DFT results

We ran DFT (r2SCAN) on LiFe6Ge6 in Immm and found that its volume per atom is 13.6 Å³ per atom. When LiFe6Ge6 (P6/mmm) is measured, the volume is 13.64 Å³/atom (diffraction).
When Mg8IO31S7F in Cm, #8 is calculated with r²SCAN0, the volume per atom is 11.4 Å³ per atom.
When Ga2Mo3B4 in Immm, #71 is calculated with DFT (r2SCAN), the volume per atom is 10.6 Å³ per atom.
We ran DFT (r2SCAN) on Ni3LaGe3 in P4/nmm, #129 and found that its volume per atom is 15.9 Å³ per atom.
When Sr2SmSbO6 in P21/c is calculated with DFT (r2SCAN), the volume per atom is 14.5 Å³ per atom.
We ran DFT (r2SCAN) on Ti5ZrN6 in C2/m, #12 and found that its volume per atom is 9.9 Å³ per atom.
When Li4Hg16Zn13Mn2Se32 in Cmm2 is calculated with r²SCAN+rVV10, the volume per atom is 25.1 Å³ per atom.
When Sr2SbS2 in P4/nmm, #129 is calculated with r²SCAN+rVV10, the volume per atom is 28.3 Å³ per atom.